Calculated properties

Within rev-vdW-DF2, MoO3-II (space group P21/m) is found to have a volume of 12.8 Å³ per atom. Measurements on MoO3 (Pnma) find a volume of 12.69 Å³/atom (diffraction).
L10 PdPt (space group P4/mmm) was studied in PET-OMAD-S (machine-learned potential), where its elastic Debye temperature equals 249.1 K.
Within PBE, a two-dimensional crystal of 2H-WSSe (3 layers) is found to have a hole mass (harmonic mean over directions) of 0.969 m_e.
A Sb substitutional on Ge (Sb$_{Ge}$) in Si$_7$Ge (space group P$\bar{4}$3m) (1 in 4) was studied in LDA (remark: doubtful), where its net spin moment of the cell equals 0.000 μB and its largest spin moment on one atom equals 0.000 μB.
the WZ InP(10$\bar{1}$0) surface (14.6 Å film) was studied in PBEsol, where its ionization potential equals 5.13 eV. In experiments on InP (phase not stated), the ionisation energy is 5.69 eV (photothreshold).
Sb substituting for Ge in ZnGeN2 (space group P3m1) (1 in 9) was studied in PBEsol (remark: doubtful: it includes the strain energy of another functional's geometry), where its substitution energy equals 2.28 eV.
Within r2SCAN, InSb$_2$Ga$_6$Al$_3$P$_{12}$ (space group C2) is found to have a mean distance from In to its 4 nearest neighbours of 2.514 Å and a mean distance from Sb to its 4 nearest neighbours of 2.635 Å.
Within WC, the (10-10) surface of CdSn2Te3 (space group P-3m1) (7.8 Å film) is found to have a theoretical band gap of 0.51 eV.
Within PBE, Ge$_2$BiSb$_3$Te$_8$ (space group Pm) is found to have a volume of 31.4 Å³ per atom.
A Br substitutional on Se (Br$_{Se}$) in In$_4$Te$_2$SeS (space group P3m1) (1 in 4) was studied in PBE+D3(BJ), where its lattice constant a equals 4.185 Å, its lattice constant c equals 16.89 Å, its mean distance from the doped site to its 3 nearest neighbours equals 2.874 Å and its change in volume per atom equals 1.307 %.
the TlBiSeTe(11$\bar{2}$0) surface (space group R3m) (6.5 Å film) was studied in LDA, where its electron affinity equals 4.43 eV.
An Ag substitutional on Cd (Ag$_{Cd}$) in CdSiN$_2$ (space group R3m) (1 in 7) was studied in LDA, where its net spin moment of the cell equals 1.071 μB and its largest spin moment on one atom equals 0.083 μB.
Within PET-OMat-S (machine-learned potential), Zr3Ag3Sn2 (space group P4mm) is found to have a bulk modulus of 90 GPa.
Pb$_4$TeSe$_3$ (space group Pm$\bar{3}$m) was studied in PET-MAD-S 1.6 (machine-learned potential), where its volume equals 31.1 Å³ per atom.
the Ga$_2$NAs(11$\bar{2}$0) surface (space group R3m) (3.6 Å film) was studied in PBEsol, where its ionization potential equals 4.61 eV.
A Si substitutional on P (Si$_{P}$) (next to 3 Al and 1 Ga) in GaAlP$_2$ (space group P3m1) (1 in 18) was studied in MACE-MPA-0 (machine-learned potential), where its substitution energy equals 1.73 eV.
ScInGe$_2$O$_7$ (space group C2) was studied in WC, where its volume equals 12.9 Å³ per atom.
Within MACE-MPA-0 (machine-learned potential), Cs$_5$RbAu$_2$Ge$_8$ (space group Pm) is found to have a shear modulus (Hill average) of 6.65 GPa, a Young's modulus (Hill average) of 17.46 GPa, a highest zone-centre vibration of the computed cell of 231.7 cm⁻¹, an energy of mixing from Rb3AuGe4 and Cs3AuGe4 in the Pmmn structure of 2.598 meV/atom, a Poisson's ratio (Hill average) of 0.312 and a longitudinal speed of sound in a polycrystal of 2.253 km/s.
Within r²SCAN+D3(BJ), neutral S on the Se site (S$_{Se}$) in NbMoS$_2$Se$_2$ (space group P$\bar{6}$m2) (24-atom cell, from the pure elements) is found to have a formation energy of -0.45 eV.
Within r2SCAN, the CdSb(001) surface (space group Pbca) (4.4 Å film) is found to have a theoretical smallest direct gap of 1.379 eV.
Within LDA+SOC, NbMoWReS$_8$ (space group Pmm2) is found to have a density of states within about 0.4 eV of the Fermi level of 0.396 states/eV per atom.
TlVO$_3$ (space group R$\bar{3}$) was studied in PET-OMat-S (machine-learned potential), where its elastic constant C44 equals 3.12 GPa and its highest zone-centre vibration of the computed cell equals 923.5 cm⁻¹.
La$_3$Y$_3$Nb$_2$O$_{14}$ (space group C2) was studied in MACE-MPA-0 (machine-learned potential), where its highest zone-centre vibration of the computed cell equals 826.1 cm⁻¹.
the TaWN$_2$(11$\bar{2}$0) surface (space group P3m1) (4.5 Å film) was studied in PBE, where its density of states within about 0.2 eV of the Fermi level equals 0.357 states/eV per atom.
Within PBE, a neutral Al interstitial in Ga2AlAsSb2 (space group Cm) (36-atom cell, from the pure elements) (remark: doubtful) is found to have a formation energy of 1.06 eV.
Ga substituting for Cd (next to 1 S and 3 Se) in Cd2SSe (space group P3m1) (1 in 16) was studied in BLYP (remark: doubtful: it includes the strain energy of another functional's geometry), where its substitution energy equals 0.57 eV.
Within PBEsol, the TiNbS$_4$(100) surface (space group Cmmm) (12.5 Å film) is found to have a mean distance to the nearest neighbour of 2.356 Å, a distance between the film's outermost nuclei of 11.68 Å and a shortest distance between two atoms of 2.281 Å.
Within r²SCAN+D3(BJ), a two-dimensional crystal of Ge$_2$CO$_2$ (space group I$\bar{4}$m2) (2 layers) is found to have a cleavage energy of 0.47 J/m².
Nb$_5$Sb$_4$ (space group I4/m) was studied in PBEsol (remark: doubtful: it includes the strain energy of another functional's geometry), where its formation energy equals -0.34 eV per atom.
A neutral N vacancy (next to 2 Hf, 1 Nb and 3 Ti) in HfTi2Nb2N5 (space group C2/m) (30-atom cell) was studied in PBEsol, where its mean outward shift of the defect site's first shell of neighbours equals 0.073 Å and its largest shift of a host atom equals 0.118 Å.
Within LDA, zinc-blende AlAs (space group F-43m) is found to have a theoretical band gap of 1.39 eV. When AlAs (F-43m) is measured, the band gap is 2.16 eV (298 K).
Ta2Nb4C3 (space group C2/m) was studied in r2SCAN, where its density of states within about 0.4 eV of the Fermi level equals 0.333 states/eV per atom.